First-principles data

## CoNiB (Ima2), -1.6% (001) biaxial strain
DFT-PBEsol results
density of states N(E) averaged over approximately EF ± 0.2 eV: 0.980 states/eV per atom
near-EF spin polarization: -19.44 %
largest single-site spin moment (m_max): 0.205 μ_B
ΔE vs. the undeformed cell: 5.997 meV/atom
mean biaxial stress (tension positive): -7.235 GPa

## cubic Laves phase SrPd2 (Fd-3m)
DFT-PBE results
density of states N(E) averaged over approximately EF ± 0.2 eV: 0.427 states/eV per atom

## CsBiO3 (Pm-3m), uniaxial strain ∥ [001]: -1.6%
DFT-PBEsol results
remark: doubtful
density of states N(E) averaged over approximately EF ± 0.2 eV: 0.595 states/eV per atom

## fcc Ni
AM05 results
density of states N(E) averaged over approximately EF ± 0.2 eV: 1.666 states/eV per atom
average Fermi velocity: 2.860 10⁵ m/s
near-EF spin polarization: -80.15 %
largest single-site spin moment (m_max): 0.655 μ_B
direction-averaged ωp: 7.319 eV
product of resistivity and electron mean free path, averaged over directions: 3.841 10⁻¹⁶ Ω m²
measured: ordered moment 0.6 μB (fcc, for Ni, 0 K, neutron diffraction), plasma energy 4.9 eV; Ni (Fm-3m): product of resistivity and mean free path 18.3 10⁻¹⁶ Ω m² (film, 295 K, by Fuchs' model, Fuchs-Sondheimer fit of resistivity against thickness)

## Pb2Rh2O5 (P4/mmm)
DFT-PBEsol results
density of states N(E) averaged over approximately EF ± 0.2 eV: 0.747 states/eV per atom
near-EF spin polarization: -22.33 %
largest single-site spin moment (m_max): 0.577 μ_B

## TaReSe3Te (P3m1)
DFT (LDA) results
density of states N(E) averaged over approximately EF ± 0.2 eV: 0.833 states/eV per atom

## B2 MgAu, +3% (111) biaxial strain
DFT-r2SCAN results
density of states N(E) averaged over approximately EF ± 0.2 eV: 0.274 states/eV per atom
average Fermi velocity: 13.90 10⁵ m/s
ΔE vs. the undeformed cell: 16.92 meV/atom
mean biaxial stress (tension positive): 4.901 GPa

## GaSe (P63/mmc), +3% (11-20) biaxial strain
DFT (LDA) results
density of states N(E) averaged over approximately EF ± 0.2 eV: 0.285 states/eV per atom
ΔE vs. the undeformed cell: 15.98 meV/atom
mean biaxial stress (tension positive): 4.443 GPa

## Lu4IrAuAg2 (R-3m)
DFT (LDA) results
density of states N(E) averaged over approximately EF ± 0.2 eV: 0.568 states/eV per atom

## Hf3Ta2 (P3m1)
DFT-PBEsol results
density of states N(E) averaged over approximately EF ± 0.2 eV: 1.352 states/eV per atom

## Co6TaGeSi (P-6), opposite spins on successive (0001) layers
DFT-PBE results
density of states N(E) averaged over approximately EF ± 0.2 eV: 1.244 states/eV per atom
largest single-site spin moment (m_max): 0.000 μ_B

## In2CTe (R3m), under biaxial strain of +1.5% in the (0001) plane, other dimensions fixed
DFT-PBEsol results
density of states N(E) averaged over approximately EF ± 0.2 eV: 0.019 states/eV per atom
ΔE vs. the undeformed cell: 4.678 meV/atom
mean biaxial stress (tension positive): 2.062 GPa

## alpha-MoSi2 (I4/mmm), +2.4% uniaxial strain along [001]
DFT-PBEsol results
density of states N(E) averaged over approximately EF ± 0.2 eV: 0.104 states/eV per atom
ΔE vs. the undeformed cell: 10.77 meV/atom
longitudinal stress in uniaxial tension (+) or compression (−): 10.55 GPa

## NbWAl6 (P4/mmm), pressure: 8 GPa
rev-vdW-DF2 results
density of states N(E) averaged over approximately EF ± 0.2 eV: 0.418 states/eV per atom

## NbReS2Se2 (R3m)
PBE+D3(BJ) results
remark: doubtful: the average over energy may be far from the value at the Fermi level itself, and can even change the other way
density of states N(E) averaged over approximately EF ± 0.2 eV: 0.665 states/eV per atom

## MoCrSe6 (Pm), pressure: 1.5 GPa
DFT (LDA) results
remark: doubtful
density of states N(E) averaged over approximately EF ± 0.2 eV: 0.328 states/eV per atom

## NbW2Mo (Pm), pressure: 6 GPa
DFT-r2SCAN results
density of states N(E) averaged over approximately EF ± 0.2 eV: 0.387 states/eV per atom
average Fermi velocity: 7.977 10⁵ m/s

## TaCrN2 (Imm2), constrained to the TaWN2 lattice
DFT-PBE results
density of states N(E) averaged over approximately EF ± 0.2 eV: 0.533 states/eV per atom
average Fermi velocity: 1.945 10⁵ m/s
near-EF spin polarization: 77.93 %
largest single-site spin moment (m_max): 1.160 μ_B

## rock-salt HfN (Fm-3m), pressure: 4.5 GPa
DFT-PBEsol results
density of states N(E) averaged over approximately EF ± 0.2 eV: 0.305 states/eV per atom
average Fermi velocity: 10.94 10⁵ m/s
direction-averaged ωp: 9.241 eV
product of resistivity and electron mean free path, averaged over directions: 6.561 10⁻¹⁶ Ω m²
measured: HfN (Fm-3m): plasma energy 8.01 eV (film, 295 K, Drude-Lorentz fit to published optical spectra)

## GaSbSe3, 2D slab
RPBE results
density of states N(E) averaged over approximately EF ± 0.2 eV: 0.304 states/eV per atom

## ScZr2V (Pmm2)
DFT-PBEsol results
density of states N(E) averaged over approximately EF ± 0.2 eV: 1.205 states/eV per atom
average Fermi velocity: 2.180 10⁵ m/s
near-EF spin polarization: 5.81 %
largest single-site spin moment (m_max): 1.206 μ_B

## Ni2InSn (Fm-3m)
SCAN results
density of states N(E) averaged over approximately EF ± 0.2 eV: 0.322 states/eV per atom
average Fermi velocity: 8.233 10⁵ m/s

## rock-salt TaC (Fm-3m)
PBEsol+SOC results
density of states N(E) averaged over approximately EF ± 0.2 eV: 0.316 states/eV per atom
average Fermi velocity: 9.476 10⁵ m/s

## marcasite-type CoAs2
DFT-PBEsol results
density of states N(E) averaged over approximately EF ± 0.2 eV: 0.317 states/eV per atom

## WTiCSi (R3m)
PW91 results
density of states N(E) averaged over approximately EF ± 0.2 eV: 0.719 states/eV per atom
average Fermi velocity: 3.756 10⁵ m/s

## SnBi2Se2S (Imm2), [010] axis strained by +1%, remaining dimensions unchanged
DFT-PBE results
density of states N(E) averaged over approximately EF ± 0.2 eV: 0.462 states/eV per atom
ΔE vs. the undeformed cell: 0.724 meV/atom
longitudinal stress in uniaxial tension (+) or compression (−): 0.921 GPa

## Ni2InSb (P21), pressure: 6 GPa
LDA (VWN) results
density of states N(E) averaged over approximately EF ± 0.2 eV: 0.434 states/eV per atom

## Heusler LiAg2In
DFT-PBE results
density of states N(E) averaged over approximately EF ± 0.2 eV: 0.270 states/eV per atom
average Fermi velocity: 12.66 10⁵ m/s

## GdRu2 (Fd-3m), +2.4% (001) biaxial strain
LAK results
remark: doubtful
density of states N(E) averaged over approximately EF ± 0.2 eV: 0.703 states/eV per atom
near-EF spin polarization: 33.34 %
largest single-site spin moment (m_max): 6.938 μ_B

## Ag5CuIn2 (Pmm2)
PW91 results
density of states N(E) averaged over approximately EF ± 0.2 eV: 0.340 states/eV per atom

## Sr2RuSnO6 (P4/mmm), pressure: 5 GPa
r²SCAN+rVV10 results
density of states N(E) averaged over approximately EF ± 0.2 eV: 0.186 states/eV per atom
near-EF spin polarization: -96.69 %
largest single-site spin moment (m_max): 1.438 μ_B

## CaNSe3 (R-3)
PBE+D3(BJ) results
density of states N(E) averaged over approximately EF ± 0.2 eV: 0.166 states/eV per atom